When (VO)2(SO4)2·H2O (P-1, triclinic) is calculated with r2SCAN+U+rVV10, the bulk modulus B_0 is 46 GPa.
In the lab, InI (Cmcm) shows a volume of 37.20 Å³/atom (diffraction). When InI (indium monoiodide) (Cmcm, orthorhombic) is calculated with r2SCAN+rVV10, the volume per atom is 36 A^3/atom.
When Ru4LaCaSi4 (P4/mmm, tetragonal) is calculated with r²SCAN, the mean energy for a set of vacant lattice sites is 2.89 eV.
When NaCsGeSi5As6 (P21/m, monoclinic) is calculated with DD-r2SCANH with spin-orbit coupling, the offset of the lowest direct gap above the band gap computed with DD-r²SCANH is 0.02 eV.
When hP16-tungsten triboride(11-23) surface is calculated with r²SCAN, the specific surface energy is 3.3 J m-2.
We ran r²SCAN on Nb6Na2C3O6 (P63/mcm, hexagonal) and found that its elastic shear modulus is 71 GPa and its Young's modulus (Y) is 181 GPa.
In the lab, SnTiO3 (R-3) shows a bulk modulus of 23 GPa (synchrotron powder diffraction in a diamond anvil cell to 19 GPa). When ilmenite SnTiO3 is calculated with r²SCAN, the bulk modulus B_0 is 32 GPa.
When the (0001) surface of Hf4AlBi2N2 (P63/mmc) is calculated with r2SCAN+rVV10, the vacuum work function is 3.7 eV.
We ran r2SCAN+rVV10 on Hf6TlB8Bi3 (P-6m2, hexagonal) and found that its volume per atom is 15 A^3/atom.
When Ti17S18 (C2, monoclinic) is calculated with r²SCAN, the volumetric mass density is 4.30 g/cm3, the E_hull (compound itself excluded from the hull) is 38 meV per atom, the cohesive energy E_c is 5.41 eV atom⁻¹ and the DOS at the Fermi level is 0.16 per eV per atom.
When Ti5PdSi12O36 (C2, monoclinic) is calculated with r2SCANh, the volume per atom is 11 A^3/atom.
When Al6CaSrLi2N8 (P42/m, tetragonal) is calculated with an estimate of Ce³⁺'s light (PBEsol ΔSCF and a learned potential's force constants), the estimated Ce³⁺ Stokes shift is 0.16 eV and the estimated FWHM of each of the two Ce³⁺ emission bands at room temperature is 173 meV.
We ran r2SCAN+rVV10 on Al3LaC3 (P63/mmc, hexagonal) and found that its volumetric mass density is 4.53 g/cm3, its E_hull (compound itself excluded from the hull) is 49 meV per atom, its cohesive energy E_c is 5.79 eV atom⁻¹ and its DOS at the Fermi level is 0.06 per eV per atom.
We ran r²SCAN on Ti4CaNa3Si8O24 (P2, monoclinic) and found that its bulk modulus B_0 is 114 GPa.
When interstitial Cl in GaAl(BO3)2 (R-3) is calculated with the study of a defect (r2SCAN+rVV10, against HSE06's band edges), the defect formation energy (DFE) with E_F at the center of the band gap, under defect-favoring growth conditions is 9.69 eV and the Cl_i formation energy (E_F at midgap, elemental Cl reference) is 8.49 eV.
We ran r²SCAN on AuTaHfN(0001) surface (P-3m1, trigonal) and found that its specific surface energy is 1.1 J m-2.